Simulation summary

Cr3TiO6 (R3) by LDA+U (remark: doubtful) → calculated band gap 0.00 eV
InS (C2/m), +0.5% biaxial strain in the (001) plane by revPBE+D3(BJ) → calculated band gap 0.51 eV; vs experiment: unstrained InS (orthorhombic, Pnnm): band gap = 2.11 eV (single crystal, 10 K, optical absorption)
Al2WTi (Cmmm) by DFT (PBE) → calculated band gap 0.00 eV
Li2HSeCl (Imma) by PBE0 → calculated band gap 4.98 eV
HMnO2 (Pmn21) by HSE03 (remark: not the ground state) → calculated band gap 1.91 eV
ordered W0.25Mo0.75Te2 (Pmm2), (010)-plane biaxial strain: -2% by DFT (PBE) → calculated band gap 0.83 eV
HfSiS (P4/nmm) by HSE06 hybrid DFT → calculated band gap 0.00 eV; vs experiment: band gap = 0 eV (PbFCl-type tetragonal, metallic, no gap)
SnHf2Cd3O9 (P3m1) by DFT (PBEsol) → calculated band gap 0.19 eV
GeHfO4 (P-421m) by GW (G0W0@PBE) → calculated band gap 4.31 eV
Zr3HfBa4O12 (Im-3m), (001)-plane biaxial strain: +2% by DFT (PBEsol) → calculated band gap 3.07 eV
ordered PbGe0.5Si0.5 (C2/m) by vdW-DF-cx → calculated band gap 0.00 eV
ordered Hf0.75Zr0.25O2 (Pmm2) by r2SCAN meta-GGA → calculated band gap 5.02 eV
Ge3Si3N8 (R-3m), +1.5% biaxial strain in the (0001) plane by HSE06@PBE → calculated band gap 2.76 eV
Rb2KAlF6 (Fm-3m) by mBJ → calculated band gap 10.46 eV
ordered CdSe0.5Te0.5 (R3m) by PBE0@PBE → calculated band gap 1.61 eV
ordered Sn0.5Si0.5O2 (P21), pressurized to 2.5 GPa by DFT (PBEsol) → calculated band gap 2.27 eV
SnSrS3 (R3m), pressurized to 6 GPa by HSE06@PBE → calculated band gap 0.90 eV
PtSnSe4, two-dimensional crystal, ε_biax = +2% in plane by DFT (PBEsol) → calculated band gap 0.92 eV
Ge4S2SeTe (Cm), +1.5% uniaxial strain along [001] by HSE06@PBE → calculated band gap 0.48 eV
W6PtAl (Pm-3), +1.5% biaxial strain in the (001) plane by PW91 → calculated band gap 0.00 eV
Ta2CN (P-6m2), uniaxial [0001] strain of +2.4% by DFT (PBEsol) → calculated band gap 0.00 eV
Al2NP (P-6m2) by r²SCANh → calculated band gap 1.40 eV
ZrHfSi2O8 (I-4m2), pressurized to 10 GPa by DFT (PBEsol) → calculated band gap 4.99 eV
NiCo3 (P63/mmc) by r2SCAN meta-GGA → calculated band gap 0.00 eV
Mo2W2S5Se3 (Cm) by DFT-LDA → calculated band gap 0.75 eV
LuLaTl2S4 (C2/m) by DFT-LDA → calculated band gap 1.55 eV
V4Zn5 (I4/mmm), -0.8% biaxial strain in the (001) plane by AM05 → calculated band gap 0.00 eV
4H-GeC (P63mc) by DFT (PBEsol) → calculated band gap 2.05 eV
In3NSb2 (Immm) by PBE+D2 → calculated band gap 0.00 eV
Pt3La3As4 (I-43d) by HSE03 → calculated band gap 0.00 eV
InBiTe3, two-dimensional crystal by DFT-LDA → calculated band gap 0.45 eV
MgNaAs (P4/nmm) by GW (G0W0@PBE) → calculated band gap 1.74 eV